How well do first-principles methods describe MgTi2O2(PO4)2 (P21/c)?

### Band gap
| source | value | notes |
|---|---|---|
| experiment | 3.37 eV | powder, diffuse reflectance |
| r2SCAN0 | 6.29 eV | calculated |
| r2SCAN+rVV10 | 3.69 eV | calculated |
| HSE06 | 5.08 eV | calculated |
| r2SCAN+U | 3.80 eV | calculated |
| PBEsol | 3.24 eV | calculated |
| GW (G0W0 from r2SCAN) | 6.02 eV | calculated |
| r2SCAN | 3.69 eV | calculated |
| PBE | 3.19 eV | calculated |